Crystal, Space group, System, measured, Theory, Remark, Mean atomic volume [Å³/atom]
K2MoCl6, #225, -, volume = 26.55 Å³/atom (diffraction), PET-OMat-S (machine-learned potential), -, 28.2
antiperovskite MgCo3C, Pm-3m, -, -, MACE-MPA-0 (machine-learned potential), -, 10.7
W4CoNi, #166, -, -, EAM (force field), doubtful: it relaxed to a cell whose proportions differ from the given one's by over 8%, 17.0
beta-quartz SiO2, -, biaxially strained by -1% in the (0001) plane, unstrained SiO2 (P6222): volume = 13.23 Å³/atom (diffraction), PBE, -, 13.9
double perovskite LiSr2ReO6, Fm-3m, -, -, PBE, -, 12.4
cubic BaF2, Fm-3m, -, volume = 19.86 Å³/atom (diffraction), LDA, -, 18.5
LiCaAgAl, F-43m, at 2.5 GPa, -, PBE, -, 19.2
Fe3Rh3AsP2, #6, -, -, PBE, -, 13.1